sphalerite-type cadmium(II) telluride(110) surface, t_film = 7.0 Å | LAK | ionization energy 5.49 eV; vs experiment: ionisation energy = 5.78 eV ((110) face)
antifluorite K2O [Fm-3m], (110) surface, 11.2 Å film | PBE+D3(BJ) | ionization energy 2.52 eV